We ran evGW0@PBEsol on NaBiHf2O6 [Imm2] (-2% uniaxial strain along [001]) and found that its calculated direct gap E$_{g}$,dir is 4.520 eV.
Experimentally, Sn3SSe5 (alloy, P-3m1) at ambient pressure has an optical gap of 1.41 eV (300 K, piezoreflectance). We ran HSE06+D3(BJ) on Sn$_{3}$SSe$_{5}$ [P3m1] (pressurized to 2 GPa) and found that its calculated direct gap E$_{g}$,dir is 1.573 eV.
When MgCd4Te5 [I-4m2] (-3% biaxial strain in the (001) plane, other dimensions held) is calculated with r²SCANh, the calculated direct gap E$_{g}$,dir is 2.153 eV, the E$_{strained}$ − E$_{unstrained}$ is 18.31 meV per atom and the mean in-plane stress σ$_{∥}$ (positive = tensile) is -3.001 GPa.
We ran PBEsol on SnFBr [P4/nmm] and found that its calculated direct gap E$_{g}$,dir is 1.888 eV.
When CsNaSe [P4/nmm] is calculated with LDA, the calculated direct gap E$_{g}$,dir is 2.298 eV.
When SrCaSc4O8 [F-43m] (+0.75% biaxial strain in the (110) plane) is calculated with revTPSS, the calculated direct gap E$_{g}$,dir is 4.110 eV.
When Sn$_{2}$TiS$_{3}$Se$_{3}$ [P3m1] (pressurized to 1 GPa) is calculated with HSE06, the calculated direct gap E$_{g}$,dir is 1.067 eV.
We ran PBEsol+D3(BJ) on carbon dioxide (CO$_{2}$) [P4$_{2}$/mnm] (pressurized to 4 GPa) and found that its calculated direct gap E$_{g}$,dir is 6.795 eV.
When sodium disulfide (NaS) [P$\bar{6}$m2] is calculated with TASK, the calculated direct gap E$_{g}$,dir is 2.348 eV.
When Ba$_{3}$Cd$_{3}$SbAs$_{2}$H$_{3}$ [R3] is calculated with r²SCAN+SOC, the calculated direct gap E$_{g}$,dir is 1.273 eV.
When SrCaS2 [R-3m] is calculated with LDA, the calculated direct gap E$_{g}$,dir is 2.694 eV.
We ran mTASK on LiHfPdAl [F$\bar{4}$3m] and found that its calculated direct gap E$_{g}$,dir is 1.810 eV.
Experiment gives Cd2ZnSe3 (alloy, P63mc) a band gap of 1.99 eV (295 K, photoluminescence). We ran mBEEF on Cd$_{2}$ZnSe$_{3}$ [Imm2] and found that its calculated direct gap E$_{g}$,dir is 1.374 eV.
When Cd$_{5}$STe$_{4}$ [R3m] (cell parameters taken from Hg$_{5}$STe$_{4}$) is calculated with HSE06, the calculated direct gap E$_{g}$,dir is 1.095 eV.
When H2HgNCl [Pmma] (+0.5% uniaxial strain along [010]) is calculated with optB86b-vdW, the calculated direct gap E$_{g}$,dir is 2.663 eV.
When Al$_{2}$PAs [P$\bar{4}$m2] (pressurized to 4 GPa) is calculated with HSE06, the calculated direct gap E$_{g}$,dir is 2.081 eV.